Compound, Space group, Case, experimental value, Theory, Atomic volume [Å3/atom]
trigonal Ga₅AlP₄As₂, "P3m1, No. 156", -1.6% uniaxial strain along [11-20], -, DFT-PBEsol, 21.4
tetragonal CsRbMnHgF₆, "I-4m2, No. 119", -, -, DFT-PBEsol, 19.7
cubic Ni₂Si, "Fm-3m, No. 225", -, Ni2Si (P63/mmc): volume = 10.22 Å³/atom (diffraction), DFT-PBEsol, 12.1
FeSi-type RuSi, -, +3% biaxial strain in the (001) plane, -, AM05, 13.3
SiSn, R-3m, -, -, DFT-PBE, 27.6
D022 VNi₃, "I4/mmm, No. 139", -, volume = 11.14 Å³/atom (diffraction), DFT (LDA), 10.4
A15 Nb₃Si, -, -, Nb3Si (Pm-3m): volume = 18.79 Å³/atom (diffraction), DFT-PBE, 16.7
tetragonal V₂Se₈I, "I422, No. 97", +1.5% uniaxial strain along [110], -, PET-MAD-S 1.6 (machine-learned potential), 27.2
orthorhombic Pb₂HfTiO₆, "Amm2, No. 38", -, -, PBE+U, 13.8
calcite-type InBO3, R-3c, -, "volume = 10.36 Å³/atom (296 K, diffraction)", WC, 10.5
orthorhombic Na₄CuVO₅, "Cmcm, No. 63", -, -, PBE+U, 13.0
cubic Sn₄C₃Ge, "P-43m, No. 215", -, -, DFT-PBE, 19.4